First-principles data

We ran GGA-PBEsol on CaAu2Cd (Fm-3m) and found that its calculated density is 11.16 g cm⁻³, its mean nearest-neighbour distance is 2.978 Å, its lattice parameter a is 6.877 Å and its average Au-site bond length (8 nearest neighbors) is 2.978 Å. When SbB3N4 (Pmm2) is calculated with PBE+D3(BJ), the calculated density is 3.325 g cm⁻³, the mean nearest-neighbour distance is 1.482 Å, the lattice parameter a is 2.636 Å, the cell length b is 6.469 Å, the lattice constant c is 6.156 Å and the average Sb-site bond length (3 nearest neighbors) is 2.240 Å. We ran r²SCAN on SnNbPb2O6 (I4/m) and found that its calculated density is 8.783 g cm⁻³ and its mean nearest-neighbour distance is 2.157 Å. When BP (P63/mmc) is calculated with GGA-PBEsol, the calculated density is 3.432 g cm⁻³, the mean nearest-neighbour distance is 2.163 Å, the lattice parameter a is 3.034 Å, the lattice constant c is 5.072 Å and the closest interatomic contact involving boron is 2.163 Å. Experimentally, BP (cubic, F-43m) has a density of 2.97 g/cm³. When GeZrO3 (Pm-3m) is calculated with LDA, the calculated density is 5.263 g cm⁻³, the mean nearest-neighbour distance is 2.197 Å, the lattice parameter a is 4.058 Å and the average Ge-site bond length (12 nearest neighbors) is 2.870 Å. When Cs5RbF6 (P-3m1) is calculated with GGA-PBEsol, the calculated density is 4.662 g cm⁻³, the mean nearest-neighbour distance is 2.940 Å, the lattice parameter a is 4.167 Å, the lattice constant c is 20.46 Å and the average F-site bond length (6 nearest neighbors) is 2.950 Å. When CdSb4 (P21/c) is calculated with GGA-PBEsol, the calculated density is 6.325 g cm⁻³, the mean nearest-neighbour distance is 2.846 Å, the lattice parameter a is 6.054 Å, the cell length b is 5.940 Å, the lattice constant c is 8.769 Å and the β (conventional cell) is 93.40 °. When hafnium ditelluride (P-3m1) is calculated with PBE+D3(BJ), the calculated density is 8.374 g cm⁻³, the mean nearest-neighbour distance is 2.872 Å, the lattice parameter a is 3.889 Å, the lattice constant c is 6.567 Å and the average Te-site bond length (3 nearest neighbors) is 2.872 Å. Measurements on it find a = 3.951, c = 6.658 Å. When AlGaLu2S5O (Cm) is calculated with GGA-PBEsol, the calculated density is 5.334 g cm⁻³, the mean nearest-neighbour distance is 2.283 Å, the lattice parameter a is 15.10 Å, the cell length b is 3.562 Å, the lattice constant c is 7.501 Å and the β (conventional cell) is 106.0 °. When Li6CoPb2 (P-62m) is calculated with GGA-PBEsol, the calculated density is 5.285 g cm⁻³, the mean nearest-neighbour distance is 2.736 Å, the lattice parameter a is 7.975 Å, the lattice constant c is 2.938 Å and the average Pb-site bond length (11 nearest neighbors) is 2.967 Å. When niobium digermanide (I4/mmm) (Immm starting geometry) is calculated with GGA-PBE, the calculated density is 7.993 g cm⁻³, the mean nearest-neighbour distance is 2.780 Å, the lattice parameter a is 3.398 Å, the lattice constant c is 8.568 Å and the closest interatomic contact involving niobium is 2.780 Å. Experimentally, NbGe2 (CrSi2 type, P6222) has a density of 8.2 g/cm³ (x-ray density). We ran GGA-PBEsol on Al3YB2N6 (P3m1) and found that its calculated density is 3.657 g cm⁻³, its mean nearest-neighbour distance is 1.850 Å, its lattice parameter a is 2.799 Å, its lattice constant c is 18.44 Å and its average B-site bond length (6 nearest neighbors) is 2.207 Å. When wurtzite-derived beryllium silicon nitride is calculated with GGA-PBEsol, the calculated density is 3.242 g cm⁻³, the mean nearest-neighbour distance is 1.745 Å, the lattice parameter a is 4.973 Å, the cell length b is 5.740 Å, the lattice constant c is 4.673 Å and the average Be-site bond length (4 nearest neighbors) is 1.765 Å. When it is measured, the density is 3.24 g/cm³ (298 K, X-ray) and a = 4.977, b = 5.747, c = 4.674 Å (diffraction, on the paper's own axes). We ran GGA-PBE on NiCo2Mn (P4mm) and found that its calculated density is 8.801 g cm⁻³, its mean nearest-neighbour distance is 2.467 Å, its lattice parameter a is 2.485 Å and its average Mn-site bond length (12 nearest neighbors) is 2.499 Å. When WZrN2 (R-3m) is calculated with GGA-PBE, the calculated density is 11.36 g cm⁻³, the mean nearest-neighbour distance is 2.215 Å, the lattice parameter a is 3.182 Å, the lattice constant c is 15.15 Å and the average W-site bond length (6 nearest neighbors) is 2.200 Å. When V3TiO6 (R3) is calculated with GGA-PBEsol, the calculated density is 5.090 g cm⁻³, the mean nearest-neighbour distance is 1.950 Å, the lattice parameter a is 4.889 Å, the lattice constant c is 14.03 Å and the average V-site bond length (6 nearest neighbors) is 1.997 Å.